First-principles data

PET-OMAD-S (machine-learned potential) predicts that Li2YSbTe3Se (Pm) has an average volume per atom of 26.3 A^3/atom.
r²SCAN predicts that C11b Cr2Al (I4/mmm, #139) (-1% uniaxial strain parallel to [100]) (remark: without LO-TO splitting) has a highest optical phonon frequency at Γ of 407 cm⁻¹.
r²SCAN predicts that Ta2PtCu3 (R-3m, #166) has an electronic density of states near the Fermi level (within about 0.2 eV) of 0.968 states/eV per atom.
HSE06 predicts that LiIr (P-6m2, #187) (remark: doubtful) has an average v_F of 6.719 10⁵ m/s.
HSE06 gives Cd6Hg2Se5Te3 (P3m1) a conduction-band effective mass of 0.07 mₑ.
PET-OMat-S (machine-learned potential) gives BaPt3 (R-3m) a Voigt–Reuss–Hill shear modulus of 24.45 GPa, an isotropic Young's modulus in the Voigt–Reuss–Hill (VRH) scheme of 65.93 GPa, a single-crystal elastic constant C11 of 216.2 GPa, a single-crystal elastic constant C12 of 88.56 GPa, a single-crystal elastic constant C13 of -1.60 GPa and a single-crystal elastic constant C33 of 115.1 GPa.
PBEsol predicts that WMoRu3Ag3 (Amm2, #38) has a Debye temperature (elastic) of 364.2 K.
TM predicts that AlB3N4 (P-43m, #215) (P = 4 GPa) has a calculated E_g (direct) of 3.575 eV.
SCAN predicts that TaSi2 (Fddd, #70) (shear strain of +4.5% between the [100] and [001] directions) has a calculated band gap of 0.00 eV. Experimentally, unstrained TaSi2 (P6422) has a band gap of 0 eV (a metal, no gap).
SOGGA11 predicts that Mg2ZrIn (P4/mmm, #123) has a bulk elastic modulus of 57 GPa.
r2SCAN+rVV10 predicts that PbHfO3 (R3c, #161) has an average volume per atom of 14.0 A^3/atom. When PbHfO3 (Pbam) is measured, the volume is 14.10 Å³/atom (100 K, diffraction).
MS-PBEl predicts that Y4SiSeS2 (P2/m) has a calculated band gap of 0.00 eV.
CHGNet 0.3.0 (machine-learned potential) predicts that Cr3Si-type Mo3Sn (-2% (001) biaxial strain) has a minimum optical phonon frequency ω_min at the Γ point (imaginary modes negative) of 68.06 cm⁻¹.
TM predicts that PdPt3S4 (Fmmm, #69) (remark: doubtful: the gap is so narrow that the bands may be inverted) has a harmonic average of the effective mass of holes over crystal directions of 0.412 mₑ.
r²SCAN predicts that Hf2Ag (I4/mmm, #139) (remark: doubtful: two programs disagree under PBEsol) has a cell length c of 11.95 angstrom.
PBEsol+D3(BJ) predicts that Au3SF2 (Immm, #71) (+1.6% uniaxial strain parallel to [100]) has an electronic density of states near the Fermi level (within about 0.2 eV) of 0.252 states/eV per atom.
MACE-MPA-0+D3(BJ) (machine-learned potential) gives LiBSiO4 (I-4) an average volume per atom of 9.5 A^3/atom. Measurements on it find a volume of 9.29 Å³/atom (diffraction).
r2SCAN+rVV10 predicts that PbO (I4/m, #87) (shear strain of +3.6% between the [100] and [001] directions) has a calculated E_g (direct) of 1.873 eV. In experiments on unstrained PbO (P4/nmm), the smallest direct gap is 2.84 eV (300 K, optical absorption).
HSE06 predicts that AlO (I4/mmm, #139) has a calculated E_g (direct) of 4.306 eV.
HSE06 gives Bi4Te4SeS (P2/m, #10) (in the Sn4Te4SeS lattice) a calculated band gap of 0.46 eV.
r2SCAN+SOC predicts that HfTaMo2C4 (Cmmm, #65) has an average volume per atom of 11.0 A^3/atom.
LDA gives CuNiH3 (Pm-3m, #221) an electronic density of states near the Fermi level (within about 0.2 eV) of 0.142 states/eV per atom.
LDA predicts that CsRb3Tl2Ag2Te4 (Pm, #6) has a calculated E_g (direct) of 1.441 eV.
r²SCAN gives In2TlAl2Sb5 (Imm2) a calculated E_g (direct) of 0.236 eV.
HISS gives Rb2PBr5 (I4mm, #107) a single-crystal elastic constant C13 of 7.30 GPa, a single-crystal elastic constant C33 of 17.15 GPa, a single-crystal elastic constant C44 of 6.55 GPa, a ν_H of 0.259, a longitudinal sound speed in the polycrystalline material of 2.286 km/s and a v_t (polycrystal) of 1.304 km/s.
r2SCAN+D3(BJ) predicts that Be3Hg3S4Se2 (P3m1) (remark: doubtful: it includes the strain energy of another functional's geometry) has a formation energy per atom of -0.56 eV/atom.
PBEsol predicts that CsScS2 (P63/mmc, #194) (P = 1.5 GPa) (remark: without LO-TO splitting) has a highest optical phonon frequency at Γ of 366 cm⁻¹.
HSE06 predicts that HfGe3O8 (P2/m, #10) (in the HfTi3O8 lattice) has a calculated E_g (direct) of 2.680 eV.
HSE06 gives SnGe (R-3m, #166) (-1% (0001) biaxial strain) an electronic density of states near the Fermi level (within about 0.2 eV) of 0.102 states/eV per atom.
PET-OMat-S (machine-learned potential) predicts that Sr2MgSb2 (Cmc21, #36) has an average volume per atom of 34.7 A^3/atom.
r²SCAN predicts that MgCdZn2TeSe3 (Cm, #8) (shear strain of +0.75% between the [010] and [001] directions) has a mean nearest-neighbour (NN) spacing of 2.530 angstrom, a shortest Zn–neighbor distance in the first coordination shell of 2.465 angstrom and a longest Zn bond length in the first coordination shell of 2.638 angstrom.
MACE-MPA-0 (machine-learned potential) gives NaMg2GaO4 (I-42m) a Voigt–Reuss–Hill shear modulus of 36.19 GPa, an isotropic Young's modulus in the Voigt–Reuss–Hill (VRH) scheme of 96.00 GPa, a single-crystal elastic constant C11 of 142.7 GPa, a single-crystal elastic constant C12 of 69.81 GPa, a single-crystal elastic constant C13 of 83.88 GPa and a single-crystal elastic constant C33 of 91.76 GPa.